Task: estimate the r2SCAN result for CdMg2ZnTe4 (Cm).
Answer: unit-cell edge length a 16.78 Å, unit-cell parameter b 4.515 Å, unit-cell edge length c 7.827 Å, density 4.665 g/cm^3, average nearest-neighbour interatomic distance 2.731 Å and cell angle beta (conventional cell) 117.8 degrees

Q: What does PBEsol give for RbInS<sub>2</sub> (No. 122) (P = 1.5 GPa)?
A: The atomic volume is 27.8 Å³/atom.
When RbInS2 (C2/c) at ambient pressure is measured, the volume is 29.33 Å³/atom (diffraction).

Task: estimate the LDA result for Pb<sub>2</sub>MgSeTe<sub>2</sub> (No. 164).
Answer: orientationally averaged effective hole mass (harmonic average) 0.173 m_e

Q: What does GLLB-SC give for BaMgF<sub>2</sub>I<sub>2</sub> (No. 8)?
A: The conduction-band effective mass is 0.83 m_e.

Task: estimate the LDA result for ordered ZnS<sub>0.5</sub>Se<sub>0.5</sub> (No. 156).
Answer: atomic volume 20.2 Å³/atom

Q: What does PBE give for TiHf<sub>2</sub>CN<sub>2</sub> (No. 164) (remark: doubtful: it includes the strain energy of another functional's geometry)?
A: The formation energy is -1.43 eV atom⁻¹.

Q: What does revPBE give for Re<sub>3</sub>FeSi<sub>4</sub> (No. 146) (remark: doubtful: it includes the strain energy of another functional's geometry)?
A: The formation energy is -0.29 eV atom⁻¹.

Task: estimate the r2SCAN result for C40 VSi<sub>2</sub>.
Answer: formation energy -0.47 eV atom⁻¹
As measured, VSi2 (P6422) has a formation enthalpy of -125.6 kJ/mol (hexagonal).

Q: What does r2SCAN give for Ba3RuNiO7 (I4mm)?
A: The largest on-site spin moment is 1.560 Bohr magnetons.

Q: What does PBEsol give for ordered Cd<sub>0.5</sub>Zn<sub>0.5</sub>O (No. 156)?
A: The atomic volume is 13.9 Å³/atom.

Task: estimate the PBEsol result for Al<sub>3</sub>PAsSb (No. 156) (+1.5% [0001]/[11-20] shear strain).
Answer: calculated band gap E<sub>g</sub> 0.38 eV

Q: What does rev-vdW-DF2 give for WAsI (No. 6) (under biaxial strain of -1.5% in the (001) plane)?
A: The atomic volume is 22.9 Å³/atom.

Task: estimate the LDA result for a sheet of CdF2.
Answer: E<sub>vac</sub> − E<sub>CBM</sub> 5.34 eV

Task: estimate the rev-vdW-DF2 result for rocksalt BaSe (No. 225) (+2.4% biaxial strain in (001), no Poisson relaxation).
Answer: strain-induced change in total energy 12.29 meV atom⁻¹ and mean in-plane stress σ<sub>∥</sub> (positive = tensile) 2.097 GPa

Task: estimate the r2SCAN result for Ba3MgNb2O9 (P-3m1) (at 5 GPa).
Answer: calculated lowest direct band-gap energy E<sub>dir</sub> 3.536 eV

Q: What does PBE give for a sheet of GeS (-2.4% biaxial strain in its plane)?
A: The conduction-band effective mass is 0.27 m_e.

Task: estimate the GFN1-xTB (tight binding) result for CuPt-ordered Ga<sub>0.5</sub>Al<sub>0.5</sub>As (P = 1 GPa).
Answer: atomic volume 22.5 Å³/atom

Task: estimate the PET-MAD-S 1.6 (machine-learned potential) result for MgBeSe<sub>2</sub> (No. 166).
Answer: atomic volume 17.7 Å³/atom

Task: estimate the PBE result for Hf2ZrTiN4 (Cm) (-1.6% biaxial strain in the (001) plane).
Answer: longest Zr–neighbour distance in the first coordination sphere 2.342 Å and relative change in the (001) interplanar spacing 1.130 %

Q: What does PBE give for BaSnSO<sub>6</sub> (No. 216)?
A: The calculated band gap E<sub>g</sub> is 0.00 eV.

Task: estimate the rev-vdW-DF2 result for AgC12 (P6/mmm) (remark: without LO-TO splitting).
Answer: highest-frequency Γ mode without LO–TO splitting 1566 1/cm

Q: What does rVV10 give for AuGaO<sub>2</sub> (No. 123)?
A: The mean Fermi speed is 1.953 10⁵ m/s.

Task: estimate the PBE result for L12 TiPd<sub>3</sub> (No. 221).
Answer: density 10.09 g/cm^3, average nearest-neighbour interatomic distance 2.774 Å, unit-cell edge length a 3.923 Å and mean bond length between the Ti site and its 12 nearest neighbours 2.774 Å
Measurements on it find a = 3.82 Å (diffraction).

Q: What does PBEsol give for ordered Sn<sub>0.25</sub>Si<sub>0.75</sub>O<sub>2</sub> (No. 5) (under uniaxial strain of +3% in the [010] direction, other dimensions fixed)?
A: The calculated band gap E<sub>g</sub> is 3.54 eV.